* CaPbGeO4 (space group Fdd2): BEEF-vdW average volume per atom 15.7 Å³ per atom
* MoPtTaTi (space group I4/mmm, no. 139): HSE06 hybrid DFT average volume per atom 16.1 Å³ per atom
* h-BN (space group P63/mmc): r2SCAN+rVV10 average volume per atom 8.8 Å³ per atom [measured: volume = 9.04 Å³/atom (diffraction)]
* Fe₄Ga₂Ni (space group C2/m, no. 12): DFT (PBEsol) average volume per atom 11.4 Å³ per atom